Simulation summary

Formula & Space group & Case & Theory & Remark & ΔEf [eV per atom] & measured \\
\hline
trigonal SnSi5Ge6 & P3m1 & - & PBE & - & 0.06 & - \\
tetragonal magnesium lead oxide (MgPb3O4) & I4mm & - & rev-vdW-DF2 & - & -1.52 & - \\
ScTaO4 & I-4m2 & - & MACE-MPA-0 (machine-learned potential) & - & -3.37 & - \\
rhombohedral hafnium zirconium carbide (Hf6ZrC7) & R-3m & - & r2SCAN+rVV10 & doubtful: it includes the strain energy of another functional's geometry & -1.17 & - \\
tetradymite-type Sb2SeTe2 & R-3m & atomically thin sheet, number of layers: 1 & rVV10 & - & -0.10 & - \\
monoclinic Pd2CdHg3Al2 intermetallic & Pm & - & PBEsol & - & -0.25 & - \\
monoclinic ordered Si0.5Ge0.5 & C2/m & - & PBE & doubtful: it includes the strain energy of another functional's geometry & 0.03 & - \\
Mg4SnSi3N8 & P3m1 & - & PET-OMAD-S+D3(BJ) (machine-learned potential) & - & -0.90 & - \\
1T-TiSe2 & P-3m1 & sheet, 1 layer & PBE+D3(BJ) & - & -1.00 & - \\
tetragonal InSi2NbO8 & I-4m2 & - & SevenNet-l3i5+D3(BJ) (machine-learned potential) & - & -2.44 & - \\
monoclinic K6Cl5Br & C2/m & - & PBE & doubtful: it includes the strain energy of another functional's geometry & -1.96 & - \\
monoclinic ZnSnPAs & Cc & - & PET-OMAD-S (machine-learned potential) & - & -0.16 & - \\
SnSi5C3Ge3 & P3m1 & - & SevenNet-l3i5 (machine-learned potential) & - & 0.30 & - \\
3R-TaS2 & R3m & - & PBE & doubtful: it includes the strain energy of another functional's geometry & -1.13 & TaS2 (phase not stated): formation enthalpy -1.223 eV/atom (298.15 K) \\
rhombohedral ReW3S4Se4 & R3m & - & rev-vdW-DF2 & doubtful: it includes the strain energy of another functional's geometry & -0.62 & - \\
monoclinic Co2Al3 intermetallic & C2/m & - & PBEsol & - & -0.38 & - \\
AgZn2 & P63/mmc & - & PET-OMAD-S (machine-learned potential) & - & -0.07 & - \\
romarchite (SnO) & - & - & SevenNet-0 (machine-learned potential) & doubtful: it includes the strain energy of another functional's geometry & -1.32 & formation enthalpy -285.8 kJ/mol (298 K, Barin thermochemical tables) \\
trigonal Al3AsSb2 & P3m1 & - & PBEsol & - & -0.18 & - \\
monoclinic Zr4Ti2NbMoSi8 & Cm & - & PBE & - & -0.72 & - \\
monoclinic Mg2Cd6S3Se5 & Cm & - & r2SCAN & doubtful: it includes the strain energy of another functional's geometry & -0.95 & - \\
trigonal Ga5AlP3Sb3 & P3m1 & - & PBE & - & -0.23 & - \\
monoclinic ordered Si1.5Ge0.5C & Pm & - & WC & doubtful: it includes the strain energy of another functional's geometry & 0.31 & - \\
monoclinic BaNCSCl & P2_1/m & - & LAK & doubtful: it includes the strain energy of another functional's geometry & -1.40 & - \\